DFT results

We ran PBE on ordered In0.25Al0.75N [No. 156] (-0.5% biaxial strain in the (0001) plane) and found that its volume is 11.9 Å³ per atom.

When AsCd2MgP [No. 156] is calculated with TPSS, the ΔEf is -0.24 eV atom⁻¹.

We ran PET-OMat-S (machine-learned potential) on a free-standing 2D crystal of BrPPbSr (remark: without LO-TO splitting) and found that its ω_max(Γ) is 268 cm^-1.

We ran MACE-MPA-0 (machine-learned potential) on ordered Hg0.5Cd0.5Se [No. 156] and found that its volume is 30.7 Å³ per atom.

When Hg4Ni [No. 229] is calculated with PET-OMat-S (machine-learned potential) (remark: without LO-TO splitting), the ω_max(Γ) is 191 cm^-1.

We ran LDA on Al10TaTi2W3 [No. 99] and found that its DOS within ~0.4 eV of EF is 0.509 states/eV per atom.

When Mn2SeTe [P3m1] (on the lattice of Zn2SeTe) is calculated with rev-vdW-DF2 (remark: doubtful), the DOS within ~0.2 eV of EF is 0.685 states/eV per atom and the spin polarization near the Fermi level is -54.12 %.

We ran PBEsol on TiMoN2 [C2/m] (+1.6% biaxial strain in the (100) plane, other dimensions held) and found that its ⟨dNN⟩ is 2.154 Å, its shortest center-to-vertex distance in the N coordination polyhedron is 2.140 Å and its longest center-to-vertex distance in the N coordination polyhedron is 2.192 Å.

When ordered HgS0.5Se0.5 [No. 156] is calculated with PBE0, the calculated direct band gap is 0.516 eV.

We ran PBE+U on Li2MnO6Se [No. 34] and found that its ΔEf is -1.73 eV atom⁻¹.

When BiNb [No. 109] (+1.6% biaxial strain in the (001) plane) is calculated with PBE (remark: without LO-TO splitting), the ω_max(Γ) is 193 cm^-1.

When Cu2ZnSnO4 [P-3m1] is calculated with LDA (remark: doubtful), the net spin moment is 0.06 μB per atom.

We ran PET-MAD-S 1.6 (machine-learned potential) on GePd2Pt2Si3 [No. 6] (-1.5% uniaxial strain along [001]) and found that its volume is 15.2 Å³ per atom.

When alpha-GeTe [R3m] is calculated with GW (G0W0@PBEsol), the calculated band gap is 0.46 eV. In the lab, GeTe (R3m) shows a band gap of 0.6 eV (distorted rock salt).

We ran r2SCAN+D3(BJ) on Pt3TeSSe4 [Cm] (at 3 GPa) and found that its volume is 20.0 Å³ per atom.

We ran PET-OMat-S (machine-learned potential) on B8CuMn [No. 12] and found that its ΔEf is 0.15 eV atom⁻¹.

When ordered Ge0.625Si0.375 [No. 25] is calculated with MACE-MPA-0 (machine-learned potential), the volume is 22.1 Å³ per atom.

When Pb4S2SeTe [No. 10] (-1.5% biaxial strain in the (001) plane) is calculated with PBE, the volume is 29.4 Å³ per atom.

When B2NP [No. 187] is calculated with HSE06@PBE, the calculated direct band gap is 0.802 eV.

We ran PBEsol on ordered In0.75Ga0.25P [No. 215] and found that its volume is 24.0 Å³ per atom.

We ran HSEsol on CCl2Co2 [No. 164] and found that its net spin moment is 0.55 μB per atom.

We ran PBEsol on ClHLi2O [No. 62] and found that its total (electronic + ionic) dielectric constant is 4.3.

We ran HSE06@PBE on ordered AlP0.5As0.5 [No. 8] and found that its calculated band gap is 2.11 eV.

When MgGeN2 (magnesium germanium nitride) [No. 156] (+0.8% uniaxial strain along [0001]) is calculated with PBE+D3, the E(ε) − E(0) is 0.583 meV/atom and the uniaxial tensile stress (negative in compression) is 2.067 GPa.